Calculations on ordered Mg0.5Hg0.5S (P-4m2, no. 115) with PET-OMat-S (machine-learned potential) yield a volume of 24.9 Å³ per atom.

Calculations on β-SiC (+1.2% uniaxial strain along [001]) with WC yield a volume of 10.4 Å³ per atom. Measurements on unstrained SiC (F-43m) find a volume of 10.35 Å³/atom (diffraction).

Calculations on MnO2 (P42nm) (+0.5% uniaxial strain along [110]) with r2SCAN yield a volume of 9.2 Å³ per atom. As measured, unstrained MnO2 (P42/mnm) has a volume of 9.26 Å³/atom (diffraction).

With PBEsol, we obtain for HfNiSi2 (Pmm2, no. 25) a volume of 14.5 Å³ per atom.

With CHGNet 0.3.0 (machine-learned potential), we obtain for ordered Si0.5Ge0.5 (Cc, no. 9) a volume of 22.1 Å³ per atom.

Calculations on CsCl-type CsBr (at 6 GPa) with LDA yield a volume of 29.8 Å³ per atom.

Calculations on MgCdZnO3 (Cm, no. 8) (+1% biaxial strain in the (001) plane) with LDA yield a volume of 13.0 Å³ per atom.

With r2SCAN, we obtain for TlSe-type In0.5Ga0.5Se (+1.5% biaxial strain in the (110) plane) a volume of 26.5 Å³ per atom.